First-principles data

crystal, space group, case, method, remark, result, lab value
InSbTe, Pnma, -, r2SCAN+rVV10, -, calculated smallest direct gap 0.75 eV, -
thallium tungsten oxide Tl2WO6, P321, -, HSE, -, calculated smallest direct gap 2.50 eV, -
strontium yttrium oxide SrY2O4, Cmcm, no spin, r²SCAN, -, calculated smallest direct gap 3.73 eV, SrY2O4 (Pnma): band gap 6.1 eV (vacuum-ultraviolet reflectance)
sodium tantalum tungsten oxide NaTaWO6, Pnma, -, r2SCANh, -, calculated smallest direct gap 4.42 eV; calculated fundamental gap including spin–orbit effects 4.38 eV; calculated density 5.80 g/cm³; energy above the convex hull of competing phases 29 meV per atom, -
beryllium manganese oxide BeMn3O4, I-42m, -, HSE, -, calculated smallest direct gap 2.67 eV; calculated density 4.43 g/cm³; energy above the convex hull of competing phases 62 meV per atom, -
platinum gold molybdenum oxide PtAu2MoO6, C2/c, -, r²SCAN, -, calculated smallest direct gap 1.35 eV, -
MnAl3PS4, P3m1, -, HSE, -, calculated smallest direct gap 0.08 eV, -
yttrium fluoride YF3, Cmcm, -, HSE, -, calculated smallest direct gap 10.02 eV, -
cobalt tin bromide Co2SnBr6, I4mm, -, HSE, -, calculated smallest direct gap 3.04 eV, -
hafnium vanadium oxide HfVO3, R-3, -, r2SCAN+U, -, calculated smallest direct gap 2.46 eV, -
gadolinium copper oxide GdCu3O3, P2/c, -, r2SCAN+rVV10, -, calculated smallest direct gap 0.56 eV, -
bismuth iridium oxide BiIr2O6, P-31m, -, HSE, -, calculated smallest direct gap 0.81 eV, -
zinc molybdenum oxide Zn3MoO5, P3, -, r²SCAN, -, calculated smallest direct gap 0.27 eV, -
barium manganese iron fluoride BaMn3FeF11, R3, -, HSE, -, calculated smallest direct gap 3.09 eV, -
magnesium tantalum nitride MgTa2N4, Cc, -, B3LYP, -, calculated smallest direct gap 2.99 eV; calculated density 8.35 g/cm³, -
potassium barium ruthenium fluoride KBaRuF6, I-4, -, HSE, -, calculated smallest direct gap 2.72 eV, -
SrAg2F4, P4/nmm, -, HSE, -, calculated smallest direct gap 2.60 eV; calculated fundamental gap including spin–orbit effects 2.40 eV, -
CoFeVO5, Cmc21, -, r2SCAN+U, -, calculated smallest direct gap 1.84 eV, -
gadolinium nickel oxide GdNi3O6, P21/c, -, r2SCAN+U, -, calculated smallest direct gap 0.44 eV, -
aluminum oxide Al12O17, P63/mmc, -, HSE, -, calculated smallest direct gap 4.52 eV; calculated density 3.21 g/cm³; energy above the convex hull of competing phases 112 meV per atom, -
ErCoO3, Pnma, -, HSE, 4f levels left out, calculated smallest direct gap 3.27 eV, -
nickel indium oxide Ni2In2O5, P-3, -, r2SCAN+U, -, calculated smallest direct gap 1.67 eV, -
strontium copper oxide Sr4CuO5, I-4, -, r²SCAN, -, calculated smallest direct gap 1.60 eV, -
Al3O4(OH), Cc, -, HSE, -, calculated smallest direct gap 7.88 eV, -
As2Se3, P21/m, -, HSE, -, calculated smallest direct gap 1.06 eV, "As2Se3 (phase not stated): smallest direct gap 2.0 eV (single crystal, 300 K, optical absorption)"
Zn7Be4Si5B2O24, P1, -, HSE, -, calculated smallest direct gap 5.41 eV; calculated density 3.96 g/cm³; energy above the convex hull of competing phases 57 meV per atom, -
IrTeF7, C2, -, r2SCAN+rVV10, -, calculated smallest direct gap 1.66 eV, -
baddeleyite-type TaON, -, -, B3LYP, -, calculated smallest direct gap 3.79 eV; calculated fundamental gap including spin–orbit effects 3.55 eV; calculated density 10.71 g/cm³; energy above the convex hull of competing phases 31 meV per atom, "smallest direct gap 2.67 eV (powder, optical), band gap 2.4 eV"
cesium silver molybdenum sulfide CsAgMoS4, I-4, -, HSE, -, calculated smallest direct gap 2.46 eV, -
Sb2SiSe5, P21/c, -, HSE06+D3, -, calculated smallest direct gap 0.82 eV; calculated density 5.25 g/cm³, -
magnesium molybdenum oxide Mg2MoO5, P-1, -, r2SCAN+U, -, calculated smallest direct gap 3.18 eV, -
sapphire (Al2O3), -, -, HSE, -, calculated smallest direct gap 8.16 eV, band gap 8.8 eV (α (sapphire))